Simulation summary

## zinc blende cadmium selenide (space group F-43m)
a calculation of effective masses (r2SCAN on HSE06's structure, without spin-orbit coupling) results
density-of-states mass of the electrons: 0.10 mₑ
density-of-states mass of the holes: 2.14 mₑ
mean hole mass: 0.78 mₑ
electron mass in the lightest direction: 0.10 mₑ
electron mass in the heaviest direction: 0.10 mₑ
distance from the electrons' edge to the other spin's: 0.00 eV
experiment: CdSe (F-43m): electron mass = 0.119 m_e (film, doped, 10.5 nm, 4.2 K, cyclotron resonance); CdSe (P63mc): hole mass = 0.6 m_e

## Ba8In8O19 (space group Cm)
DFT-r2SCAN results
density-of-states mass of the electrons: 0.56 mₑ
density-of-states mass of the holes: 6.88 mₑ
electrons' least distance to the next band, among the states near their edge: 0.85 eV
electron mass in the lightest direction: 0.38 mₑ
electron mass in the heaviest direction: 0.74 mₑ
distance from the electrons' edge to the other spin's: 0.00 eV

## Lu2CdS4 thiospinel
a calculation of effective masses (r2SCAN on HSE06's structure, without spin-orbit coupling) results
density-of-states mass of the electrons: 0.26 mₑ
density-of-states mass of the holes: 2.41 mₑ
mean hole mass: 0.98 mₑ
electrons' least distance to the next band, among the states near their edge: 1.17 eV
electron mass in the lightest direction: 0.27 mₑ
electron mass in the heaviest direction: 0.27 mₑ

## CaSnO3 (space group Pnma)
DFT-r2SCAN results
density-of-states mass of the electrons: 0.41 mₑ
density-of-states mass of the holes: 6.47 mₑ
electrons' least distance to the next band, among the states near their edge: 2.48 eV
electron mass in the lightest direction: 0.39 mₑ
electron mass in the heaviest direction: 0.45 mₑ
distance from the electrons' edge to the other spin's: 0.00 eV